{"formula": "CaPdCuZn", "sg": "R3m", "xc": "vdW-DF", "calculated band gap [eV]": 0.00}
{"formula": "Ca2AuP", "sg": "Fm-3m, #225", "xc": "HSE06", "calculated smallest direct gap [eV]": 0.642}
{"formula": "CdGaF6", "sg": "R-3, #148", "xc": "LDA", "density of states within about 0.2 eV of the Fermi level [states/eV per atom]": 1.212}
{"formula": "CsGaF4", "sg": "P4/mmm", "xc": "DD-RSH-CAM", "calculated smallest direct gap [eV]": 12.04}
{"formula": "Nb3Au2", "sg": "I4/mmm, #139", "xc": "HSE06", "volume [Å³/atom]": 17.5, "expt.": "volume 17.34 Å³/atom (diffraction)"}
{"formula": "Ga2BAlN3As", "sg": "Pm", "xc": "PBEsol", "bulk modulus [GPa]": 165}
{"formula": "LaAu2B2C", "sg": "I4/mmm", "xc": "MACE-MPA-0 (machine-learned potential)", "energy of formation [eV/atom]": -0.25}
{"formula": "MgCu5", "sg": "P6/mmm, #191", "xc": "SevenNet-0 (machine-learned potential)", "volume [Å³/atom]": 14.0}